At the r2SCAN+rVV10 level, monoclinic CuVO(SeO<sub>3</sub>)<sub>2</sub> in P2<sub>1</sub>/c, no. 14 shows a volume of 13.0 Å³/atom. As measured, it has a volume of 13.36 Å³/atom (diffraction).
At the r2SCAN level, monoclinic La<sub>2</sub>AgP<sub>2</sub>O in C2/m, no. 12 shows an electron effective mass m* of 0.45 m_e.
According to r2SCAN, CaLaMg2Ge2 in P-3m1 has a volume of 23.8 Å³/atom.
At the r2SCAN level, tetragonal vanadium molybdenum boride V<sub>2</sub>MoB<sub>2</sub> in P4/mbm, no. 127 shows a ratio of absorption cross-section to particle volume for a small sphere suspended in water at wavelengths of 400 to 700 nm of 9.5 μm²/μm³ and a ratio of absorption cross-section to particle volume for a small sphere suspended in water at wavelengths of 700 to 1350 nm of 4.2 μm²/μm³.
At the r2SCAN level, monoclinic Eu(CO<sub>3</sub>)F in C2, no. 5 shows an average QTAIM charge of Eu of 2.23 e, an average QTAIM charge of C of 2.40 e, an average QTAIM charge of O of -1.28 e and an average QTAIM charge of F of -0.79 e.
According to r2SCAN, tetragonal ZrAsP in P4/nmm, no. 129 has a real permittivity ε′ at 633 nm of 13 and an optical dielectric constant (imaginary part, 633 nm) of 26.
According to r2SCAN, hexagonal Ca<sub>2</sub>Mg<sub>6</sub>In<sub>3</sub> intermetallic in P-62m, no. 189 has a minimum magnesium–indium bond distance d<sub>min</sub> of 2.85 Å and a minimum calcium–magnesium bond distance d<sub>min</sub> of 3.51 Å.
According to r2SCAN, Hf2ZrIn3 in Cmmm has a reflectivity at 450 nm of 45 %, a reflectivity at 550 nm of 47 %, a reflectivity at 633 nm of 49 % and a reflectivity at 650 nm of 49 %.
According to r2SCAN+rVV10, monoclinic rubidium scandium chromium selenide Rb<sub>3</sub>ScCr<sub>2</sub>Se<sub>6</sub> in C2/m, no. 12 has a hole mass 2° off the a-axis of 0.93 m_e, a hole effective mass along [010] of 0.97 m_e and a m<sub>h</sub> at 2° to the (001) plane normal of 5.6 m_e.
According to r2SCAN, cubic LaYPdAu intermetallic in F-43m, no. 216 has a minimum lanthanum–gold bond distance d<sub>min</sub> of 3.15 Å, a minimum lanthanum–palladium bond distance d<sub>min</sub> of 3.15 Å and a minimum yttrium–palladium bond distance d<sub>min</sub> of 3.15 Å.
At the r2SCAN level, monoclinic La<sub>6</sub>Co<sub>3</sub>Cu intermetallic in P2<sub>1</sub>/m, no. 11 shows a minimum lanthanum–cobalt bond distance d<sub>min</sub> of 2.61 Å and a minimum lanthanum–copper bond distance d<sub>min</sub> of 3.11 Å.
According to r2SCAN, monoclinic Sc<sub>6</sub>SnGe<sub>2</sub>S<sub>3</sub> in C2/m, no. 12 has a ratio of absorption cross-section to particle volume for a small sphere suspended in water at wavelengths of 400 to 700 nm of 18 μm²/μm³ and a ratio of absorption cross-section to particle volume for a small sphere suspended in water at wavelengths of 700 to 1350 nm of 6.9 μm²/μm³.